DFT results

Th2VN3 [Immm] by r2SCAN => density 10.41 g/cm³, cohesive energy 6.84 eV/atom, states at Fermi level 0.19 per eV per atom
ThCuAsP [P4/nmm] by r2SCAN => formation energy -0.96 eV per atom
(010) TlCl surface [Cmcm] by HSE06, with the vacuum from r2SCAN+rVV10 => ionisation energy by HSE06 5.58 eV, electron affinity by HSE06 at the most stable face 2.57 eV
Sc2S3-type Lu₂Se₃, Hᵢ by r2SCAN+rVV10, against HSE06's band edges => defect's deepest level, from the nearer band edge 0.64 eV, defect's donor level, below the conduction-band bottom 0.64 eV, interstitial hydrogen's acceptor level above the valence-band top 1.33 eV
Bi₂MgTiO₆ [R3], element: O, temperature: 1200, vacancies: 2 by PET-MAD corrected by r2SCAN, by classical dynamics => log10 of O's tracer diffusion coefficient (or its upper limit) at 1200 K with 2% of its sites empty, in dynamics under a potential corrected by DFT -5.95 cm²/s, log ionic conductivity of O (or its upper limit) at 1200 K with 2% of its sites empty -0.53 log₁₀ of S/cm, activation energy of O's diffusion with 2% of its sites empty, in dynamics under a potential corrected by DFT 0.33 eV
(210) NbCoP surface [Pnma] by PET-MAD (on structures that it relaxed, not DFT) => barrier to splitting gaseous NH3 by a learned potential, which relaxed the structures 0.35 eV, barrier to splitting adsorbed NH3 by a learned potential, which relaxed the structures 1.51 eV
Hf2N2Po [P63/mmc] by HSE06 => theoretical band gap 0.00 eV
Tb₃CuSnS₇ [P6₃] by r2SCAN => shear modulus 31 GPa, Young's modulus 80 GPa
kyanite (Al₂SiO₅) [P1̄] by r2SCAN => hole self-trapping energy 0.81 eV, depth of the self-trapped hole's level 2.27 eV
LaCuBi₂ [I4/mmm] by r2SCAN => volume 26.9 Å³ per atom
RhTe [P6₃/mmc] by r2SCAN => formation energy -0.34 eV per atom
Cu by r2SCAN => volume 11.4 Å³ per atom; vs experiment: volume 11.60 Å³/atom (diffraction)
beta-Ca₃N₂ by r2SCAN => formation energy -0.94 eV per atom; vs experiment: Ca3N2 (Ia-3): formation enthalpy -108.2 kcal/mol (298 K)
tetragonal WSi2 [I4/mmm], (101) surface by PBE => surface energy 2.10 J/m²
CsScInF₇ [Pmma] by evGW0 => theoretical band gap 8.97 eV
α-CdSO₄ by r2SCAN+rVV10 => hole self-trapping energy 0.82 eV, depth of the self-trapped hole's level 2.14 eV
BaBe₃O₄ [R3] by r2SCAN => theoretical least direct gap 4.51 eV
Ni₄SnGe₃ [P2₁/m] by r2SCAN => volume 14.2 Å³ per atom
CeIr3 [Pm-3m], (221) surface by PBE => surface energy 1.72 J/m²
HO–Si–S–Si(O)(O)–NH2 dimers at +0.5% strain by PBE => strain and crowding energy 0.59 eV per dimer, ionisation energy 3.56 eV
LiBaAs [P-6m2], (10-11) surface by r2SCAN+rVV10 (remark: may be polar) => surface energy 0.70 J/m²
rutile SnO₂ [P4₂/mnm] by r2SCAN => density 6.90 g/cm³, cohesive energy 4.85 eV/atom; vs experiment: density 6.99 g/cm³ (cassiterite, gem-quality mineral), cohesive energy 1381.1 kJ/mol (enthalpy of atomisation at 298.15 K)
Si: the Si(001) surface with 1 B and 2 Si added, structure 16b41f by our DFT code (PBEsol) => energy from the start -2.40 eV
VFe [Pm-3m] by r2SCAN+rVV10 => magnetic moment 0.41 μB per atom; vs experiment: saturation moment per atom 0.49 μB (CuZn type, 0 K, ordered state)
Na3TaBr2F6 [P-1], (001) surface by r2SCAN+rVV10 => surface energy 0.19 J/m²
anion-first CdS/Ga₃InAs₄ interface with Ga–Te pairs and Ga₃InAs₄ under +0% strain by HSE06 with PBE spin-orbit shift and PBE potential alignment (remark: positive if it keeps its carrier in the second material) => valence band offset 1.14 eV, conduction band offset 0.140 eV
KBa2Br5 [P21/c] by r2SCAN => magnetic moment 0.00 μB per atom
NiB [Cmcm], (111) surface, no spin by r2SCAN => surface energy 1.69 J/m²
NaTi₂Cd₂C [P3̄m1] by r2SCAN => magnetic moment 0.00 μB per atom
β-Li3N [P63/mmc], species: Li, start: crystal by r2SCAN => energy to give off solid Li 0.49 eV per Li atom, mass that the first step gives off as Li 39.9 %
cation-first Al₃GaAs₄-on-GaAs heterojunction at a strain of −1% by VASP (PBE) (remark: positive if it keeps its carrier in the second material) => valence band offset 0.381 eV, conduction band offset 0.203 eV
aluminum-doped 4H-SiC with a doping concentration of 10^18.4 cm⁻³, grown at 1650 °C and anion share 1 by our DFT code (r2SCAN) (remark: an upper limit) => log10 of the compensating charge per cm³ 12